TaW7 (P2/m) by DFT (PBEsol) => volume 15.9 Å^3/atom
WTaSe2Te2 (P-6m2) by DFT (PBE) (remark: doubtful: it includes the strain energy of another functional's geometry) => enthalpy of formation -0.41 eV/atom
rhombohedral AgLiTa2O6 (R3, No. 146), lattice fixed to that of NaLiTa2O6 by DFT (PBE) => effective mass of electrons 0.98 m₀
cubic GaSb by DFT (PBEsol) => VRH shear modulus G 30.92 GPa, aggregate Young's modulus Y (VRH) 77.65 GPa, elastic stiffness constant C11 82.09 GPa, elastic stiffness constant C12 38.33 GPa, elastic stiffness constant C44 38.99 GPa, isotropic Poisson ratio (VRH) 0.256; vs measured: shear modulus 34.2 GPa (isotropic average of measured elastic constants), Young's modulus 88 GPa (zincblende, isotropic polycrystal average), C11 88.39 GPa (single crystal, 298 K), C12 40.3 GPa (cubic), C44 43.2 GPa (zinc blende, 300 K), Poisson's ratio 0.31 (zincblende)
Hf3V2Se8Te2 (P3m1) by PBE+D3(BJ) => volume 22.8 Å^3/atom
hexagonal Y2VN2O2 (P-6m2, No. 187), under an applied pressure of 2.5 GPa by DFT (PBE) => volume 12.9 Å^3/atom
orthorhombic Ba2BiNbO6 (Amm2, No. 38), under an applied pressure of 2.5 GPa by r2SCAN meta-GGA (remark: doubtful: the k-mesh, or the interpolation on it, may be too coarse) => a-axis lattice constant 8.254 Å, lattice constant b 6.248 Å, lattice parameter c 6.327 Å, calculated density 6.845 g/cc, mean NN distance 2.141 Å, smallest first-neighbour distance of oxygen 1.871 Å
orthorhombic PtGe by DFT (PBE) => density of electronic states g(E) within roughly 0.2 eV on either side of the Fermi level 0.256 states/eV per atom